Simulation summary

We ran r2SCAN on SrAu2AgGe (space group No. 44) and found that its energy of formation is -0.46 eV/atom. When a neutral Cu vacancy (next to 2 In and 6 Sn) in AuCuInSn3 (space group P3m1) (36-atom cell, from the pure elements) is calculated with r²SCAN+SOC (remark: doubtful: it includes the strain energy of another functional's geometry), the defect formation energy is 0.16 eV. We ran HSE12s on Zr3AlC (space group No. 63) and found that its density of states within about 0.4 eV of the Fermi level is 0.523 states/eV per atom. We ran r2SCAN on Co6BSnPb (space group No. 216) and found that its net moment is 1.01 μB/atom. When PbCdSn2Te2Se2 (space group No. 47) is calculated with PBEsol, the volume is 28.3 Å³/atom. When Sn3Pt2S10 (space group No. 12) is calculated with r²SCAN+D3(BJ), the energy of formation is -0.58 eV/atom. We ran MACE-MPA-0 (machine-learned potential) on Mn substituting for Al in NbRu2Al (space group Fm-3m) (1 in 8) and found that its substitution energy is 1.65 eV. We ran HSE06 on La substituting for Y in Y2AuIn8 (space group Cmmm) (1 in 6) and found that its density of states within about 0.4 eV of the Fermi level is 0.348 states/eV per atom. We ran PBEsol on LaGa3 (space group No. 12) and found that its lowest optical phonon at the zone centre (negative if imaginary) is 79.99 cm⁻¹. We ran optB86b-vdW on MgAg2TiSe4 (space group I-4) (remark: doubtful) and found that its mean electron mass is 0.99 m_e. When the (11-20) surface of Na2AgAuTe2 (space group P-6m2) (7.0 Å film) is calculated with HSE06, the ionization energy is 5.53 eV. We ran HSE06 on CuInSe2 (space group No. 121) and found that its volume is 27.4 Å³/atom. When CuInSe2 (I-42d) is measured, the volume is 24.26 Å³/atom (diffraction). When neutral Cu_i in melilite-type Sr2MnSi2O7 (48 atoms/cell) is calculated with PBEsol+DMFT, the largest lasting moment of a d shell in the paramagnet is 4.831 μB and the largest instantaneous moment of a d shell is 4.848 μB. When Re substituting for Ti in rock-salt TiC (space group Fm-3m) (3.7% Re) is calculated with r2SCAN, the density of states within about 0.4 eV of the Fermi level is 0.193 states/eV per atom. We ran PBEsol on TiNbSi4 (space group F222) and found that its energy of formation is -0.67 eV/atom. When neutral Cu_Ag in IrAgCu6 (space group No. 123) (32 atoms/cell) is calculated with r2SCAN, the mean outward shift of the defect site's first shell of neighbours is -0.055 Å and the largest shift of a host atom is 0.068 Å.